First-principles data

In experiments on Mo2Se3Te (alloy, P63/mmc), the optical gap is 1.42 eV (1 layer, photoluminescence peak). With HSE06@PBE, we obtain for Mo2Se3Te [P3m1, no. 156] (P3m1 atomic arrangement with 24% mixed pairs) a computed electronic band gap of 1.0 eV. With GW (G₀W₀@PBE), we obtain for ZrHfO4 [P-4m2] (-1% biaxial strain in the (001) plane) a computed electronic band gap of 5.9 eV. Experimentally, GaInO3 (β-Ga2O3 type, C2/m) has a band gap of 3.3 eV (approximate). Calculations on GaInO3 (gallium indium oxide) [R3c, no. 161] with PBEsol yield a computed electronic band gap of 1.7 eV. Calculations on YPbPI2 [P-6m2, no. 187] with PBE+D3(BJ) yield a computed electronic band gap of 0.7 eV. With HSE06, we obtain for Li2S (lithium sulfide) [Fm-3m, no. 225] (under 4 GPa) a computed electronic band gap of 4.3 eV. With LDA, we obtain for K3IBr2 [P-3m1, no. 164] a computed electronic band gap of 3.7 eV. With r2SCAN, we obtain for cubic perovskite YAlO3 [Pm-3m, no. 221] a computed electronic band gap of 3.4 eV. Experiment gives Al0.5In0.5N (alloy, wurtzite, P63mc) an optical gap of 2.56 eV (film, sputtered on sapphire, degenerate n-type 10^20-10^21 cm-3, Burstein-Moss shifted). Calculations on InAlN2 [Pna21] (+2% uniaxial strain along [010]) with PBE yield a computed electronic band gap of 1.4 eV. Calculations on tetragonal PbTiO3 [P4mm, no. 99] (ε_biax = -1.5% in the (100) plane) with GW (G₀W₀@PBE) yield a computed electronic band gap of 3.3 eV. With PBEsol, we obtain for BaGe (barium germanide) [Cmcm, no. 63] (under uniaxial strain of +1% in the [001] direction) a computed electronic band gap of 0.0 eV. Calculations on Ti2NbVSi8 (titanium niobium vanadium silicide) [C222, no. 21] with r2SCAN yield a computed electronic band gap of 0.0 eV. As measured, BN (P63/mmc) has a band gap of 6.4 eV (hexagonal, approximate). Calculations on h-BN [P63/mmc] with r2SCAN yield a computed electronic band gap of 4.2 eV. With PBE+D3(BJ), we obtain for Cu3Zn3OS5 [P3m1, no. 156] (under 3 GPa) a computed electronic band gap of 0.0 eV. With PBEsol, we obtain for Ni2Sn [P63/mmc] (at 10 GPa) a computed electronic band gap of 0.0 eV. When unstrained MgSe (zincblende, F-43m) is measured, the band gap is 4.0 eV. Calculations on rock-salt MgSe [Fm-3m] (-1.2% biaxial strain in the (111) plane) with PBEsol yield a computed electronic band gap of 1.7 eV. With HSE06@PBE, we obtain for Y3AlO6 (yttrium aluminum oxide) [R3, no. 146] (+1.6% (0001) biaxial strain, out-of-plane dimension fixed) a computed electronic band gap of 6.2 eV. With PBEsol, we obtain for the Ni-Cu-Al compound NiCu2Al [P2/m, no. 10] (ε_biax = +1.2% in the (010) plane) a computed electronic band gap of 0.0 eV. With LDA, we obtain for RuCo2Si6 [P-3m1] (-1% biaxial strain in the (11-20) plane) a computed electronic band gap of 0.0 eV. Calculations on LaLuSi2O7 [C2] with vdW-DF-cx yield a computed electronic band gap of 4.7 eV. Calculations on Ge4S3Se5 [C2, no. 5] with optB88-vdW yield a computed electronic band gap of 1.4 eV. With HSE03, we obtain for HfSnSi2O8 [I-4m2] a computed electronic band gap of 4.1 eV. Calculations on Nb2MnSi6 (niobium manganese silicide) [C222, no. 21] (ε_biax = +3% in the (001) plane) with r2SCAN yield a computed electronic band gap of 0.0 eV. With r2SCAN, we obtain for In3AlO6 [R3] (R3 order with 50% unlike pairs) a computed electronic band gap of 2.2 eV. Calculations on Ta5MoC6 (tantalum molybdenum carbide) [C2/m, no. 12] (shear strain of +1.8% between the [010] and [001] directions) with LAK yield a computed electronic band gap of 0.0 eV.